DFT results

r²SCAN run on CdSr2RhO5 in Immm, orthorhombic finished: length of lattice vector a = 3.711 Å, b lattice parameter = 5.924 Å, unit-cell parameter c = 11.63 Å, volumetric mass density = 6.112 g cm⁻³, average nearest-neighbor distance = 2.163 Å, distance from cadmium to the closest atom in its first coordination shell = 2.772 Å
r²SCAN run on Ba2AlGaSn2H2 in P3m1, trigonal, uniaxial strain ∥ [0001]: +0.75% finished: length of lattice vector a = 4.573 Å, unit-cell parameter c = 21.62 Å, volumetric mass density = 5.179 g cm⁻³, average nearest-neighbor distance = 2.215 Å, distance from tin to the closest atom in its first coordination shell = 2.705 Å, largest Sn–ligand distance in the first coordination shell = 2.725 Å
r2SCAN+rVV10 run on SnSi4C in P3m1, trigonal finished: length of lattice vector a = 3.404 Å, unit-cell parameter c = 21.63 Å, volumetric mass density = 3.720 g cm⁻³, average nearest-neighbor distance = 2.179 Å, distance from tin to the closest atom in its first coordination shell = 2.327 Å, largest Sn–ligand distance in the first coordination shell = 2.657 Å
PBEsol run on V8Zn in I4/mmm, tetragonal finished: length of lattice vector a = 8.783 Å, unit-cell parameter c = 3.044 Å, volumetric mass density = 6.687 g cm⁻³, average nearest-neighbor distance = 2.539 Å
r²SCAN run on Zr4RuAlC2 in P-6m2, hexagonal, at 4 GPa finished: length of lattice vector a = 3.253 Å, unit-cell parameter c = 14.03 Å, volumetric mass density = 6.678 g cm⁻³, average nearest-neighbor distance = 2.434 Å, distance from ruthenium to the closest atom in its first coordination shell = 2.774 Å, largest Ru–ligand distance in the first coordination shell = 2.774 Å
r²SCAN run on Cu8Ge in I4/mmm, tetragonal, -1% isotropic strain within the (001) plane finished: length of lattice vector a = 7.539 Å, unit-cell parameter c = 3.732 Å, volumetric mass density = 9.097 g cm⁻³, average nearest-neighbor distance = 2.496 Å, distance from germanium to the closest atom in its first coordination shell = 2.529 Å, largest Ge–ligand distance in the first coordination shell = 2.587 Å
PBEsol run on GaNbO4 (gallium niobate) in P1, triclinic finished: length of lattice vector a = 6.578 Å, b lattice parameter = 7.226 Å, unit-cell parameter c = 7.811 Å, volumetric mass density = 4.973 g cm⁻³, average nearest-neighbor distance = 1.842 Å
PBEsol run on CuCoP2O7 in C2, at 8 GPa finished: length of lattice vector a = 6.385 Å, b lattice parameter = 8.061 Å, unit-cell parameter c = 4.421 Å, volumetric mass density = 4.452 g cm⁻³, average nearest-neighbor distance = 1.606 Å, distance from cobalt to the closest atom in its first coordination shell = 1.933 Å
r²SCAN run on CaCoRuGe2 in I-4m2, tetragonal, uniaxial strain ∥ [001]: +0.8% finished: length of lattice vector a = 4.085 Å, unit-cell parameter c = 10.29 Å, volumetric mass density = 6.678 g cm⁻³, average nearest-neighbor distance = 2.540 Å, distance from calcium to the closest atom in its first coordination shell = 3.192 Å, largest Ca–ligand distance in the first coordination shell = 3.285 Å
r2SCAN+D3(BJ) run on Cu3PO4 (copper(I) phosphate) in P-3m1, trigonal finished: length of lattice vector a = 6.304 Å, unit-cell parameter c = 5.117 Å, volumetric mass density = 5.386 g cm⁻³, average nearest-neighbor distance = 1.704 Å
r²SCAN run on RuCoNiSi6 in Imm2, orthorhombic, at 9 GPa finished: length of lattice vector a = 3.720 Å, b lattice parameter = 5.493 Å, unit-cell parameter c = 11.30 Å, volumetric mass density = 5.572 g cm⁻³, average nearest-neighbor distance = 2.287 Å, distance from silicon to the closest atom in its first coordination shell = 2.269 Å
PBEsol run on wurtzite CdS in P63mc finished: length of lattice vector a = 4.130 Å, unit-cell parameter c = 6.721 Å, volumetric mass density = 4.833 g cm⁻³, average nearest-neighbor distance = 2.525 Å, distance from cadmium to the closest atom in its first coordination shell = 2.525 Å, largest Cd–ligand distance in the first coordination shell = 2.530 Å [experiment: a = 4.135, c = 6.712 Å (wurtzite, 298 K, X-ray diffraction), density = 4.82 g/cm³ (greenockite, hexagonal)]
PBEsol run on CoPt6In in P4/mmm, +1% biaxial strain in the (001) plane (remark: not the ground state) finished: length of lattice vector a = 3.947 Å, unit-cell parameter c = 7.765 Å, volumetric mass density = 18.45 g cm⁻³, average nearest-neighbor distance = 2.721 Å, distance from platinum to the closest atom in its first coordination shell = 2.697 Å, largest Pt–ligand distance in the first coordination shell = 2.841 Å
r²SCAN run on TiNb2 in Cmcm, -1% biaxial strain in the (100) plane finished: length of lattice vector a = 3.382 Å, b lattice parameter = 12.96 Å, unit-cell parameter c = 4.792 Å, volumetric mass density = 7.388 g cm⁻³, average nearest-neighbor distance = 2.710 Å, distance from titanium to the closest atom in its first coordination shell = 2.745 Å
r²SCAN run on Ga2Al2BAs5 in R3m, rhombohedral finished: length of lattice vector a = 3.901 Å, unit-cell parameter c = 47.95 Å, volumetric mass density = 4.563 g cm⁻³, average nearest-neighbor distance = 2.337 Å
PBEsol run on FeB (iron monoboride) in Cmcm, orthorhombic, parallel spins finished: length of lattice vector a = 2.840 Å, b lattice parameter = 7.399 Å, unit-cell parameter c = 2.952 Å, volumetric mass density = 7.139 g cm⁻³, average nearest-neighbor distance = 1.964 Å [experiment: FeB (Cmcm): a = 2.951, b = 7.564, c = 2.953 Å (powder, X-ray diffraction, on the paper's own axes); FeB (Pnma): density = 6.75 g/cm³]